First-principles data

1. Li2IrSi3 in P63/mmc, (10-10) surface, 8.6 Å film: DFT-PBEsol surface formation energy 1.1 J/m^2
2. HfIr$_{8}$ in I4/mmm, #139, (100) surface plane, 8.2 Å thick: r2SCAN+SOC (remark: doubtful: it includes the strain energy of another functional's geometry) surface formation energy 3.1 J/m^2
3. α-La$_{2}$W$_{2}$O$_{9}$, Cd replacing W (6-fold site), on 1 of 4 sublattice sites: r2SCAN+D3(BJ) total magnetization of the cell 4 μ_B, largest atomic spin magnetic moment 0.888 μ_B
4. AgCuHgGeS4 in I-4, As substituting for S, 1 in 16: MACE-MPA-0 (machine-learned potential) ΔE$_{sub}$ 0.8 eV
5. ordered Ga$_{0.4}$Al$_{0.6}$As in Cm, #8: r2SCAN+D3(BJ) E$_{f}$ -0.5 eV atom⁻¹
6. Sr$_{2}$Cu$_{4}$Ga$_{3}$Sn in P-4m2, #115, neutral vacant Cu site (site 1 of 3), 30-site supercell, all Δμ = 0 relative to the elemental phases: PET-OMAD-S (machine-learned potential) defect formation enthalpy ΔH$_{f}$ 0.5 eV
7. Magnéli phase Ti$_{8}$O$_{15}$, F replacing O (site 14 of 15), on 1 of 30 sublattice sites: DFT (LDA) (remark: doubtful: it includes the strain energy of another functional's geometry) ΔE$_{sub}$ 0.2 eV
8. CdZnSeTe in P1, #1, neutral vacant Zn site (site 1 of 4), 32-site supercell, all Δμ = 0 relative to the elemental phases: r2SCAN+D3(BJ)-ATM (remark: doubtful: it includes the strain energy of another functional's geometry) defect formation enthalpy ΔH$_{f}$ 2.7 eV
9. ordered In$_{0.8}$Al$_{0.2}$Sb in I-4, #82, Cd replacing Al, on 1 of 4 sublattice sites: BEEF-vdW (remark: doubtful: it includes the strain energy of another functional's geometry) ΔE$_{sub}$ 0.5 eV
10. Pb$_{4}$GeSe$_{5}$ in I4, #79, (100) surface plane, 9.5 Å thick: HSEsol calculated energy band gap 1.6 eV [expt.: bulk Pb4GeSe5 (alloy, Fm-3m): band gap 0.35 eV (300 K)]
11. Ti$_{2}$NbCo$_{3}$ in Imma, #74: HSEsol N(E) within ~0.4 eV of E$_{F}$ 0.362 states/eV per atom
12. V$_{2}$CoPd in P4/mmm, #123, (110) surface plane, 7.4 Å thick: DFT-HSE06 (remark: doubtful: it includes the strain energy of another functional's geometry) surface formation energy 2.4 J/m^2